PdLa<sub>4</sub>PS<sub>2</sub> [#10] by HSE -> mean atomic volume 26.6 Å³/atom
RuRh<sub>4</sub> [#166] by PET-OMat-S (machine-learned potential) -> mean atomic volume 14.0 Å³/atom
C<sub>10</sub>H<sub>10</sub>Cl<sub>4</sub>N<sub>2</sub>Zn [#14] by r2SCAN+D3(BJ)-ATM -> mean atomic volume 12.3 Å³/atom; vs measured: volume 12.59 Å³/atom (173 K, diffraction)
Rb₂K₂ZnP₂ [R-3m], +2.4% strain applied along the [1-100] axis by HSE -> mean atomic volume 37.2 Å³/atom
GaAuSc [#187] by DFT-LDA -> mean atomic volume 17.2 Å³/atom
Pd<sub>2</sub>BaSb<sub>2</sub> [#139] by r²SCAN -> mean atomic volume 25.0 Å³/atom
Zn2GaAl [C2/m] by PET-MAD-S 1.6 (machine-learned potential) -> mean atomic volume 15.5 Å³/atom
Ta<sub>2</sub>Se<sub>3</sub> [#11], (100) plane strained biaxially by +1.5% by PET-OMAD-S (machine-learned potential) -> mean atomic volume 19.7 Å³/atom
SnPbMg<sub>2</sub>Te<sub>4</sub> [#10] by HSE -> mean atomic volume 29.8 Å³/atom
Zn4TeSSe2 [Cm], -1.2% uniaxial strain along [010] by GGA-PBEsol -> mean atomic volume 22.7 Å³/atom
Co9AgCu2 [P-1], -0.5% biaxial strain in the (001) plane by HSE -> mean atomic volume 12.5 Å³/atom
Mo<sub>3</sub>NbSSe<sub>7</sub> [#156] by r2SCAN+rVV10 -> mean atomic volume 20.7 Å³/atom